Calculated properties

With vdW-DF, we obtain for MgO2Zn [Pmc21] a volume per atom of 12.8 Å³ per atom.

With rev-vdW-DF2, we obtain for cubic BAs [F-43m] a volume per atom of 13.9 Å³ per atom. In experiments on it, the volume is 13.63 Å³/atom (diffraction).

With PBEsol, we obtain for TiWN2 [Pmm2] a volume per atom of 9.7 Å³ per atom.

With r2SCAN, we obtain for Co9S8 [Fm-3m] a volume per atom of 13.5 Å³ per atom. Experimentally, it has a volume of 14.39 Å³/atom (diffraction).

Calculations on As2LaRu2 [I4/mmm] with PBE yield a volume per atom of 19.2 Å³ per atom.

With PET-OMAD-S (machine-learned potential), we obtain for Mo3Ta [Cmmm] a volume per atom of 15.8 Å³ per atom.

Calculations on Mo2Se7TeW2 [P3m1] (biaxial ε_∥ = +3%, (0001) plane) with PBE+D3(BJ) yield a volume per atom of 21.3 Å³ per atom.

Calculations on Fe2Co4InGe [R-3m] with SevenNet-0 (machine-learned potential) yield a volume per atom of 12.5 Å³ per atom.

With PET-OMat-S (machine-learned potential), we obtain for PbSn [I-4m2] (at a pressure of 1 GPa) a volume per atom of 30.2 Å³ per atom.

Calculations on GeSi11 [Pmm2] (under uniaxial strain of +3% in the [010] direction) with PBEsol yield a volume per atom of 20.7 Å³ per atom.

With PBEsol+U, we obtain for alpha-MoNa2O4 (under uniaxial strain of +1% in the [001] direction) a volume per atom of 13.4 Å³ per atom. As measured, unstrained MoNa2O4 (Fd-3m) has a volume of 13.50 Å³/atom (298 K, diffraction).

Calculations on MoO4W [Cmmm] (under uniaxial strain of -0.75% in the [010] direction) with r2SCAN yield a volume per atom of 10.9 Å³ per atom.